Compound; Symmetry; Functional; Formation energy [eV per atom]; lab value
Cs4Pb3F10; Pc; DFT (r2SCAN); -2.72; -
Ti3Te2; I4/mmm; r2SCAN+D4; -0.64; -
LiRuSn4; I4/mcm; DFT (r2SCAN); -0.23; -
CaTaN2; P6_3/mmc; DFT (PBEsol); -1.37; CaTaN2 (R-3m): formation enthalpy = -643.7 kJ/mol (powder, high-temperature oxide melt drop solution calorimetry)